crystal  space group  case  method  remark  result  lab value
orthorhombic GeTe  No. 62  -  HSE06 hybrid DFT  -  calculated energy band gap 1.0 eV  GeTe (distorted rock salt, R3m): band gap 0.6 eV
monoclinic NbTa₂LiO₈  No. 8  -  SCAN+rVV10  -  formation energy per atom -3.0 eV per atom  -
tetragonal VTa₂C₃  No. 123  -  r²SCAN+SOC  -  formation energy per atom -0.7 eV per atom  -
trigonal GaB₂N₂P  No. 156  -  vdW-DF3-opt2  -  calculated energy band gap 0.0 eV  -
trigonal V₂HfBaO₈  No. 164  -  DFT (PBEsol)  -  cell volume per atom 16 Å³ per atom  -
Pt2Al  I4/mmm  -  DFT (PBEsol)  -  density of states within about 0.2 eV of the Fermi energy 0.360 states/eV per atom; average Fermi velocity 8.546 10⁵ m/s; directionally averaged bare plasma frequency 7.465 eV; bare in-plane plasma frequency ω_p,ab 7.400 eV; ω_p ∥ c 7.594 eV; orientation-averaged ρλ product 8.755 10⁻¹⁶ Ω m²  -
trigonal Ag₃Te₂  No. 164  -  PET-OMAD-S (machine-learned potential)  -  K_0 62 GPa  -
monoclinic SnLa₂Se₄  No. 12  -  PET-OMAD-S (machine-learned potential)  without LO-TO splitting  ω_max(Γ) 172 cm⁻¹  -
tetragonal Al₂CO  No. 122  -  HSE06 hybrid DFT  -  calculated energy band gap 2.9 eV  -
rhombohedral Al₅PAs₃Sb  No. 160  -  GFN1-xTB (tight binding)  -  cell volume per atom 22 Å³ per atom  -
Sr2FeO2Cl2  I4/mmm  -  PBEsol+DMFT  -  highest long-lived on-site d-electron moment in the paramagnetic (PM) phase 3.801 μ_B; largest instantaneous d-electron local moment 3.828 μ_B  -
rhombohedral TaNa₇O₆  No. 146  -  MACE-MPA-0+D3(BJ) (machine-learned potential)  -  formation energy per atom -2.0 eV per atom  -
tetragonal GaAuSiSe₄  No. 82  -  PET-OMAD-S (machine-learned potential)  -  formation energy per atom -0.4 eV per atom  -
tetragonal GaCs₄Br₅  No. 79  -  rev-vdW-DF2  doubtful  electron effective mass 0.90 mₑ  -
NaLaVO4  P4/nmm  -2.25% uniaxial strain along [001]  optB88-vdW  not the ground state  magnetic moment per atom 0.1 μB per atom  -
Rb2AsF5  I4mm  -  DFT-LDA  doubtful  electron effective mass 3.55 mₑ  -